Simulation summary

[r2SCAN+D3(BJ)] rock-salt magnesium sulfide (110) surface, slab thickness = 11.0 Å: calculated electronic band gap = 2.3 eV
[r2SCAN meta-GGA] rhombohedral alumina (11-20) surface (space group R3m), slab thickness = 6.0 Å: calculated electronic band gap = 4.8 eV; vs experiment: bulk Al2O3 (phase not stated): band gap = 8.9 eV
[GGA-PBE] cubic lanthanum monoxide (space group F-43m): calculated electronic band gap = 0.0 eV; vs experiment: LaO (NaCl type, Fm-3m): band gap = 0 eV (metallic, no gap)
[DFT-LDA] titanium monosilicide, slab cut parallel to the (010) plane, thickness ≈ 8 Å: calculated electronic band gap = 0.0 eV
[PBE0@PBE] 1T-HfS2 (space group P-3m1), sheet, 3 layers: calculated electronic band gap = 2.7 eV; vs experiment: bulk HfS2 (P-3m1): band gap = 1.96 eV
[DFT-LDA] rhombohedral Cd2Zn3S4Se (space group R3m): calculated electronic band gap = 1.0 eV
[GGA-PBEsol] alpha-quartz germanium dioxide (0001) surface, slab thickness = 9.4 Å: calculated electronic band gap = 3.1 eV; vs experiment: bulk GeO2 (hexagonal, quartz type, P3121): band gap = 6.6 eV
[HSE06 hybrid DFT] triclinic Hf2SnS6 (space group P-1): calculated electronic band gap = 1.5 eV
[PBE+D3(BJ)] InGaSe2 (space group P63mc), sheet, 3 layers: calculated electronic band gap = 0.8 eV
[HSE06@PBE] rhombohedral SnGeSSe (11-20) surface (space group R3m), slab thickness = 6.0 Å: calculated electronic band gap = 0.8 eV
[GGA-PBEsol] ZrGeO4 (space group I41/a), (001) surface, 7.9 Å film: calculated electronic band gap = 3.8 eV
[r2SCAN meta-GGA] orthorhombic LaYZr2O7 (space group Imma): calculated electronic band gap = 3.9 eV
[GGA-PBE] orthorhombic InGaSb2 (100) surface (space group Pmn2_1), slab thickness = 8.9 Å: calculated electronic band gap = 1.0 eV; vs experiment: bulk Ga0.5In0.5Sb (alloy, F-43m): band gap = 0.34 eV
[PBEsol+D3] Al2Se3 (space group Cc), (010) surface, 6.7 Å film: calculated electronic band gap = 2.0 eV; vs experiment: bulk Al2Se3 (α, monoclinic, Cc): band gap = 3.1 eV
[GGA-PBEsol] orthorhombic HZO (010) surface (space group Pmmn), slab thickness = 7.1 Å: calculated electronic band gap = 3.5 eV
[HSE06@PBE] MgZnSe2 (space group P3m1), (11-20) surface, 6.1 Å film: calculated electronic band gap = 3.5 eV
[PBE0@PBE] monoclinic SnPtS4 (space group P2/m), 2D sheet, number of layers: 2: calculated electronic band gap = 2.7 eV
[rev-vdW-DF2] orthorhombic sulfur (space group Pbam): calculated electronic band gap = 0.0 eV; vs experiment: S (orthorhombic, Fddd): band gap = 2.6 eV
[vdW-DF-cx] CaMgS2 (space group R-3m): calculated electronic band gap = 2.7 eV
[GGA-PBE] orthorhombic Ba3Al2Si2 (100) surface (space group Immm), slab thickness = 4.3 Å: calculated electronic band gap = 0.0 eV
[r2SCAN meta-GGA] tetragonal Sr2HfZrO6 (space group I4/m): calculated electronic band gap = 4.5 eV
[HSE06@PBE] rhombohedral Hf3S5Te (space group R3), 2D sheet, number of layers: 2: calculated electronic band gap = 1.5 eV
[HSE06@PBE] monoclinic lithium sodium carbonate (space group C2/m): calculated electronic band gap = 6.3 eV
[GGA-PBEsol] In6TeS5, 2D sheet: calculated electronic band gap = 1.6 eV
[GGA-PBEsol] CdSe (space group P63/mmc), (11-20) surface, 6.1 Å film: calculated electronic band gap = 0.5 eV; vs experiment: bulk CdSe (hexagonal): band gap = 1.75 eV (A valence band)
[HSE06@PBE] ε-indium monoselenide (space group P-6m2): calculated electronic band gap = 0.9 eV; vs experiment: band gap = 1.31 eV (4 K, near-band-edge photoluminescence peak)
[HSE06@PBE] wurtzite magnesium oxide (11-20) surface, slab thickness = 8.3 Å: calculated electronic band gap = 4.7 eV; vs experiment: bulk MgO (rock salt, Fm-3m): band gap = 7.83 eV
[HSE06 hybrid DFT] tetragonal TiGeO4 (001) surface (space group P-42_1m), slab thickness = 17.6 Å: calculated electronic band gap = 3.3 eV
[GGA-PBE] rock-salt CsCl (space group Fm-3m), (001) surface, 7.1 Å film: calculated electronic band gap = 4.6 eV; vs experiment: bulk CsCl (CsCl type, Pm-3m): band gap = 8.3 eV (mostly low-temperature values)
[r2SCAN+rVV10] RuCoNi (space group P21/m), (100) surface, 8.7 Å film: calculated electronic band gap = 0.0 eV
[PBE+D3(BJ)] monoclinic TaSSe (space group P2_1/m), 2D sheet, number of layers: 2: calculated electronic band gap = 0.0 eV; vs experiment: bulk TaSSe (phase not stated): band gap = 0 eV (a metal, no gap)
[HSE06 hybrid DFT] rhombohedral PbSb2Te4 (space group R-3m), 2D sheet, 1-layer-thick film: calculated electronic band gap = 1.2 eV